Au2ZrLi (space group Fm-3m, #225), at 2 GPa
functional: r2SCAN meta-GGA
electronic density of states near the Fermi level (within about 0.2 eV): 0.636 states/eV per atom
average band velocity magnitude at E_F: 5.319 10⁵ m/s

PbBiFeTiO6 (space group Imm2), -1.5% biaxial strain in the (100) plane
functional: r2SCAN meta-GGA
hole effective mass (harmonic mean over directions): 0.521 m_e
maximum atom-resolved spin moment: 4.020 μ_B
strain energy E_s: 4.199 meV per atom
mean in-plane stress σ_∥ (positive = tensile): -3.038 GPa

Ba3Ca2Bi3 (space group P-4m2)
functional: DFT (PBEsol)
remark: doubtful: it includes the strain energy of another functional's geometry
formation enthalpy: -0.64 eV/atom

AlMg (space group Fd-3m, #227)
functional: PET-OMAD-S (machine-learned potential)
volume per atom: 18.9 Å³ per atom

SnZr3Ba4O12 (space group P4/mmm, #123), +2% biaxial strain in the (001) plane
functional: rigid-ion Morse (force field)
frequency of the lowest Γ-point optical mode (negative values denote imaginary frequencies): 62.36 cm-1

AgCaGe (space group P-62m, #189)
functional: SevenNet-l3i5 (machine-learned potential)
volume per atom: 22.0 Å³ per atom

ZnCdMgTe3 (space group P3m1, #156)
functional: SevenNet-0+D3(BJ) (machine-learned potential)
volume per atom: 31.9 Å³ per atom

iron(II) sulfide (space group Fm-3m, #225)
functional: PET-OMat-S (machine-learned potential)
remark: not the ground state
volume per atom: 14.5 Å³ per atom
experiment: FeS (P-62c): volume 15.10 Å³/atom (diffraction)

AlGaP2 (space group P-4m2, #115)
functional: DFT (PBEsol)
c13: 63.27 GPa
c33: 131.3 GPa
c44: 62.83 GPa
isotropic Poisson ratio (VRH): 0.260
Vickers hardness predicted by an empirical model: 7.426 GPa
longitudinal acoustic velocity (polycrystalline average): 6.833 km/s

Cu3NbSe3S (space group R3m), +1% biaxial strain in the (11-20) plane
functional: DFT (PBE)
volume per atom: 23.2 Å³ per atom

hcp Ru (space group P63/mmc), at 4 GPa
functional: DFT (PBEsol)
K_0: 370 GPa
experiment: Ru (hcp, P63/mmc) at ambient pressure: bulk modulus 327 GPa

ZrTi4Nb3N8 (space group R3m)
functional: optB88-vdW
electronic density of states near the Fermi level (within about 0.4 eV): 0.426 states/eV per atom

HgSnSeTe (space group R3m, #160)
functional: rVV10
electronic density of states near the Fermi level (within about 0.2 eV): 0.427 states/eV per atom
average band velocity magnitude at E_F: 6.910 10⁵ m/s

YInGaN3 (space group C2/m)
functional: DFT (PBEsol)
hole effective mass (harmonic mean over directions): 0.658 m_e

CoPtFeMn (space group P4mm, #99), +2.4% biaxial strain in the (100) plane
functional: DFT (PBEsol)
remark: doubtful
electronic density of states near the Fermi level (within about 0.4 eV): 0.959 states/eV per atom
maximum atom-resolved spin moment: 3.234 μ_B
strain energy E_s: 14.59 meV per atom
mean in-plane stress σ_∥ (positive = tensile): 7.803 GPa

2H-calcium digermanide, +2% biaxial strain in the (0001) plane
functional: DFT (PBEsol)
electronic density of states near the Fermi level (within about 0.2 eV): 0.132 states/eV per atom
strain energy E_s: 6.365 meV per atom
mean in-plane stress σ_∥ (positive = tensile): 2.263 GPa

Mg3SSeTe (space group P3m1, #156)
functional: PET-OMat-S+D3(BJ) (machine-learned potential)
frequency of the lowest Γ-point optical mode (negative values denote imaginary frequencies): 23.10 cm-1

lanthanum yttrium oxide (space group P3m1, #156)
functional: DFT (PBE)
remark: doubtful
hole effective mass (harmonic mean over directions): 1.191 m_e

iridium oxide, sheet
functional: r2SCAN+rVV10
formation enthalpy: -0.59 eV/atom

SiZrO4 (space group P-4m2, #115), at 3 GPa
functional: DFT (PBE)
calculated E_gap: 2.07 eV
experiment: SiZrO4 (I41/amd) at ambient pressure: band gap 7.1 eV (estimate from synchrotron-excited luminescence spectra)

SiGe3O8 (space group Immm, #71), +3% biaxial strain in the (001) plane, other dimensions held
functional: HSE06@PBE
calculated E_gap: 3.24 eV

Mo3Si5C8 (space group P3m1), +2% biaxial strain in the (10-10) plane
functional: r2SCAN meta-GGA
unit cell dimension c: 22.17 Å
theoretical density: 4.686 g cm⁻³
mean NN distance: 1.924 Å
shortest bond length from C to its first coordination sphere: 1.870 Å
maximum distance from C to its first-shell neighbors: 2.167 Å
lattice strain Δd/d_0 of the (10-10) planes: -1.371 %

thorium digermanide (space group I41/amd, #141), -2.25% biaxial strain in the (001) plane
functional: revTPSS
electronic density of states near the Fermi level (within about 0.2 eV): 0.438 states/eV per atom

B5N2P3 (space group Imm2, #44)
functional: PET-OMAD-S (machine-learned potential)
Voigt–Reuss–Hill shear modulus: 184.6 GPa
E_Hill: 429.0 GPa